With SevenNet-l3i5 (machine-learned potential), we obtain for Ta3NbO10 (Cm) an atomic volume of 14.2 Å³ per atom. With DFT-PBEsol, we obtain for WGeSi (I4mm) an atomic volume of 14.2 Å³ per atom. With DFT-r2SCAN, we obtain for ordered Mg0.5Zn0.5O (Cm) an atomic volume of 11.8 Å³ per atom. With DFT-PBEsol, we obtain for ordered PbS0.5Se0.25Te0.25 (P2/m) an atomic volume of 29.5 Å³ per atom. Calculations on HfTa2C3 (Immm) with DFT-r2SCAN yield an atomic volume of 11.5 Å³ per atom. Calculations on BaSrRhO4 (I4mm) with DFT-PBEsol yield an atomic volume of 14.1 Å³ per atom. When SiO2 (P3221) is measured, the volume is 12.57 Å³/atom (diffraction). Calculations on alpha-quartz SiO2 (P3221) with non-SCC DFTB (tight binding) yield an atomic volume of 12.3 Å³ per atom. With PET-OMat-S (machine-learned potential), we obtain for FeCoPd (I4mm) (remark: doubtful: it relaxed to a cell whose proportions differ from the given one's by over 8%) an atomic volume of 13.0 Å³ per atom. With DFT-r2SCAN, we obtain for KCuNb2O6 (R32) an atomic volume of 11.9 Å³ per atom. With DFT-PBE, we obtain for Al8C3Si2Ge (Cm) an atomic volume of 16.1 Å³ per atom. Calculations on NbWHfTiO8 (Pm) with DFT-r2SCAN yield an atomic volume of 11.5 Å³ per atom. With DFT-PBE, we obtain for TlIn (R-3m) an atomic volume of 29.3 Å³ per atom. Measurements on InN (P63mc) find a volume of 15.39 Å³/atom (diffraction). Calculations on rock-salt InN (Fm-3m) with PET-OMAD-S (machine-learned potential) yield an atomic volume of 12.6 Å³ per atom. Calculations on CsCl-type SiCo with DFT-PBE yield an atomic volume of 10.8 Å³ per atom. When Zr5GaSn3 (P63/mcm) is measured, the volume is 21.21 Å³/atom (diffraction). Calculations on Zr5GaSn3 (P63/mcm) with PET-MAD-S 1.6 (machine-learned potential) yield an atomic volume of 21.5 Å³ per atom. With PET-OMAD-S (machine-learned potential), we obtain for SnGe2Si3N8 (Pm) an atomic volume of 12.0 Å³ per atom.